Calculated properties

Q: What does HSE give for Hf4AuS8 (F-43m, No. 216)?
A: The density of states within about 0.4 eV of the Fermi energy is 0.250 states/eV per atom.

Q: What does r²SCAN+D4 give for the neutral point defect V_Al (6-fold site) in Ba4SrGaAl5 (P-6m2, No. 187) (vs. pure elements, 33 atoms/cell)?
A: The formation enthalpy is 1.43 eV.

Task: estimate the N12 result for the point defect Sn_Sb in a sheet of Cu2Sb2S5 (1 in every 8 substituted) (remark: doubtful: it includes the strain energy of another functional's geometry).
Answer: ΔE_sub -0.47 eV

Task: estimate the HSE result for the TaP (100) surface (I41md, No. 109) (slab thickness = 9.9 Å).
Answer: computed band gap 0.00 eV
Experiment gives bulk TaP (I41md) a band gap of 0 eV (metallic, no gap).

Q: What does rev-vdW-DF2 give for the Sr2Cu (100) surface (I4/mmm, No. 139) (slab thickness = 9.5 Å)?
A: The WF is 3.04 eV.

Q: What does DFT-LDA give for La2Pd6Ga (C2/m, No. 12)?
A: The density of states within about 0.4 eV of the Fermi energy is 0.390 states/eV per atom.

Q: What does r²SCAN give for Sr2BiF2 (I4/mmm, No. 139)?
A: The E_f is -2.96 eV atom⁻¹.

Task: estimate the r²SCAN+rVV10 result for Ga3AlSeTe5 (Cm).
Answer: average volume per atom 30.5 Å³ per atom

Task: estimate the r²SCAN result for the (10-11) surface of Ta2NbIn2Se6 (R32) (10.1 Å film).
Answer: E_surf 0.85 J m⁻²

Task: estimate the MS-PBEl result for Ca2YAgSe4 (P2/m).
Answer: average volume per atom 25.8 Å³ per atom

Q: What does rev-vdW-DF2 give for BaGa2Ge2 (P-3m1, No. 164) (remark: doubtful: it includes the strain energy of another functional's geometry)?
A: The E_f is -0.36 eV atom⁻¹.

Task: estimate the GGA-PBEsol result for Ca2ZrPt3Ge4 (P-4m2, No. 115).
Answer: density of states within about 0.4 eV of the Fermi energy 0.450 states/eV per atom, Hill-averaged shear modulus GH 32.87 GPa, isotropic Young's modulus in the Voigt–Reuss–Hill (VRH) scheme 89.85 GPa, elastic stiffness c11 141.6 GPa, elastic stiffness c12 85.00 GPa and elastic stiffness c13 99.63 GPa

Task: estimate the OFR2 result for the neutral point defect Sc_Ag in Sc2PdAg (P4/mmm, No. 123) (vs. pure elements, 32 atoms/cell) (remark: doubtful: it includes the strain energy of another functional's geometry).
Answer: formation enthalpy 1.16 eV

Task: estimate the rVV10 result for the point defect Pb_W in 2H-WS2 (1 in every 8 substituted) (remark: doubtful: the moment doesn't fit the electron count, so bands are partly filled on this k-mesh).
Answer: M_tot per cell 1.036 μB and largest atomic spin magnetic moment 0.172 μB

Q: What does GGA-PBEsol give for MgSn5 (P-62m, No. 189)?
A: The average volume per atom is 25.3 Å³ per atom.

Q: What does PET-MAD-S 1.6 (machine-learned potential) give for ScHfZrZn3 (I4/mmm, No. 139)?
A: The E_f is -0.32 eV atom⁻¹.

Q: What does HSE give for a neutral N interstitial in CrAu3 (I4/mmm) (32-atom cell, Au-rich) (remark: doubtful: it includes the strain energy of another functional's geometry)?
A: The formation enthalpy is 3.02 eV.

Task: estimate the HSE result for the neutral point defect Au_Sn (site 1 of 3) in Ba2Au3Sn4As (P-4m2, No. 115) (calculated in a cell of 30 atoms).
Answer: density of states within about 0.4 eV of the Fermi energy 0.379 states/eV per atom

Task: estimate the BEEF-vdW result for a neutral Rh vacancy in YRhBi2 (P4/nmm) (32-atom cell).
Answer: density of states within about 0.4 eV of the Fermi energy 0.641 states/eV per atom

Q: What does DFT-LDA give for the La2NSeF (110) surface (C2/m, No. 12) (slab thickness = 7.6 Å) (remark: doubtful: the cells may differ in a second way, such as a distortion that only some of them made, so their differences needn't come from the stated change)?
A: The computed band gap is 1.73 eV.

Task: estimate the r²SCAN result for LaGe3 (R-3m, No. 166) (remark: doubtful: the k-mesh, or the interpolation on it, may be too coarse).
Answer: unit cell dimension a 6.433 Å and unit-cell edge length c 22.02 Å
Measurements on it find a = 6.376, c = 22.272 Å (powder X-ray diffraction).

Task: estimate the TM result for the point defect Cu_Al (6-fold site) in δ-Al3Ni2 (1 in every 18 substituted).
Answer: density of states within about 0.4 eV of the Fermi energy 0.346 states/eV per atom

Task: estimate the PBEsol+D3 result for the (001) surface of Rb2CdF4 (I4/mmm) (13.8 Å film).
Answer: IP 5.60 eV

Q: What does HSE give for a neutral Sc-on-Te antisite in Sc2Te (I4/mmm) (30-atom cell, Sc-rich) (remark: doubtful: it includes the strain energy of another functional's geometry)?
A: The formation enthalpy is 1.68 eV.

Q: What does HSE give for Ni3AgSn2Sb (Cm)?
A: The density of states within about 0.2 eV of the Fermi energy is 0.304 states/eV per atom.

Task: estimate the PBEsol+SOC result for DyRuAsO (P4/nmm, No. 129).
Answer: magnetic moment 1.20 μ_B/atom

Task: estimate the GGA-PBEsol result for the Nb3Ag2 (110) surface (I4/mmm, No. 139) (slab thickness = 7.1 Å).
Answer: E_surf 1.92 J m⁻²

Q: What does GGA-PBEsol give for BaCa3Pd (I4mm, No. 107)?
A: The bulk modulus B0 is 19 GPa.

Q: What does HISS give for the (100) surface of ScGa (Cmcm) (15.8 Å film)?
A: The computed band gap is 0.00 eV.

Q: What does HSE give for the (001) surface of InGa2AlO6 (C2/c) (7.8 Å film)?
A: The IP is 7.29 eV.

Task: estimate the GGA-PBEsol result for the point defect Li_Ge in GeS2 (I-42d, No. 122) (1 in every 10 substituted).
Answer: M_tot per cell 3 μB and largest atomic spin magnetic moment 0.271 μB

Task: estimate the GGA-PBEsol result for the neutral point defect V_C in Y2C electride (R-3m, No. 166) (calculated in a cell of 36 atoms).
Answer: density of states within about 0.4 eV of the Fermi energy 0.872 states/eV per atom